Calculated properties

Compound & Space group & Case & Theory & Average volume per atom [Å3/atom] & experimental value \\
\hline
Ti$_{3}$Co$_{4}$ & I4/mmm, tetragonal & - & DFT-PBEsol & 12.6 & - \\
Au3In & Pmmn & +0.75% biaxial strain in the (001) plane & DFT-r2SCAN & 18.5 & unstrained Au3In (Pmmn): volume = 17.98 Å³/atom (diffraction) \\